As2 La6 P1 Sb3 (C2/m); hybrid DFT (HSE06); volume 31.7 Å³/atom
Li2GaRhO4 (P2/m); hybrid DFT (HSE06); computed minimum direct energy gap 3.564 eV; hole effective mass (harmonic mean over directions) 1.911 m₀; arithmetic mean of the Voigt and Reuss shear moduli 72.45 GPa; Hill-averaged Young's modulus 185.3 GPa; Poisson's ratio from the Hill-averaged bulk and shear moduli 0.279; longitudinal sound velocity v$_l$ (polycrystalline) 6.414 km/s
K2GaAlO4 (P2/m); hybrid DFT (HSE06); formation enthalpy -2.06 eV/atom
Al2 Cu3 Ni1 (P-3m1); PET-OMat-S (machine-learned potential) (remark: without LO-TO splitting); ω$_{max}$(Γ) 324 cm-1
CaLa2InO (P4/mmm); MACE-MPA-0 (machine-learned potential); volume 25.3 Å³/atom
BAlIn2N3P (Amm2); DFT-PBEsol; longitudinal sound velocity v$_l$ (polycrystalline) 6.773 km/s; polycrystalline shear wave velocity 3.726 km/s; elastic Debye temperature θ$_D$ 522.6 K
Mo2 Si6 W1 (C222); mBEEF (remark: doubtful: the gap is so narrow that the bands may be crossed or inverted); computed minimum direct energy gap 0.690 eV
Ir1 P1 S1 (P2$_1$3); DFT (r2SCAN); volume 15.2 Å³/atom
CaFeC (P4/nmm); WC; volume 15.7 Å³/atom
Ba1 Mg1 Te3 Zn1 (Cmcm); DFT (r2SCAN) (remark: without LO-TO splitting); ω$_{max}$(Γ) 289 cm-1
Mg2 Pd3 Sc1 (P4/mmm); WC; computed E$_g$ 0.00 eV
Mg4STe3 (R3m); vdW-DF-cx; computed minimum direct energy gap 1.889 eV
Ac4 N2 Te3 (C2/m); r²SCANh; computed E$_g$ 1.64 eV
As1 Ba2 O3 S3 Sc1 (Fmm2); SevenNet-0 (machine-learned potential) (remark: doubtful: the cell and its end members may not have kept one structure); enthalpy of mixing ΔH$_{mix}$ from the Fm-3m end members Ba$_2$ScAsO$_6$ and Ba$_2$ScAsS$_6$ 125.1 meV atom⁻¹
ordered AlSb$_{0.5}$As$_{0.5}$ (P-4m2), 4 + 4 superlattice; DFT-PBEsol; computed E$_g$ 0.76 eV
ordered Mg$_{0.5}$Zn$_{0.5}$O (P-4m2), -2% uniaxial strain along [001]; B3LYP; computed minimum direct energy gap 4.126 eV; vs measured: Mg0.5Zn0.5O (alloy, P63mc): band gap 4.5 eV (film)
NaAlSe2 (C2), -1.2% uniaxial strain along [010]; DFT (r2SCAN); volume 36.6 Å³/atom; vs measured: unstrained NaAlSe2 (C2/c): volume 24.88 Å³/atom (diffraction)
Cu1 Mo4 (P-1); DFT (r2SCAN); computed E$_g$ 0.00 eV
S1 Se1 Te2 Zn4 (P3m1); r²SCAN+D3(BJ); volume 24.4 Å³/atom
Ba1 Ca2 O6 Se1 (R-3); optB88-vdW; volume 14.8 Å³/atom
N4 Y1 Zr3 (Pm-3m); hybrid DFT (HSE06); density of states within about 0.2 eV of the Fermi energy 0.224 states/eV per atom
InGaAlBSb4 (I-4); DFT-PBEsol; lowest optical-branch frequency at the BZ center (negative for an imaginary mode) 55.49 cm-1
Cs1 H2 K4 Rb1 Te2 (I4/mmm), -1.5% uniaxial strain along [110]; DFT (r2SCAN); mean strain normal to the load axis 0.322 %
Co2 Ni1 Sn2 (P3m1); DFT (r2SCAN); formation enthalpy 0.13 eV/atom